Simulation summary

crystal	symmetry	method	computed Eg [eV]	experiment
Ca3LaIn4	R-3m	r2SCAN	0.00	-
rubidium scandium telluride (RbSc5Te8)	C2/m	HSE06	0.98	-
Pb2TeO5	C2/c	DD-RSH-CAM with spin-orbit coupling	3.87	-
MgSb2O6 (magnesium antimonate)	P42/mnm	HSE06	3.20	optical gap = 4.05 eV (the middle of three measurements from 3.86 to 4.3 eV, at an unstated temperature)
intermetallic LaHgPb	P63/mmc	r2SCAN	0.00	-
BeSiAsP	Cc	an optimally tuned hybrid with spin-orbit coupling	1.81	-
Ca3GeO5	P63mc	HSE06	3.77	-
In5P3S3	Pmm2	HSE06	1.72	-
La3Sb3N	C2/m	HSE06	0.00	-
Ca2BiScO6	P21/c	HSE06	3.92	-
lanthanum gallium oxide (La3GaO6)	Cmc21	r2SCAN	4.45	-
Cu3TaTe2S2	Cmm2	HSEsol	1.92	-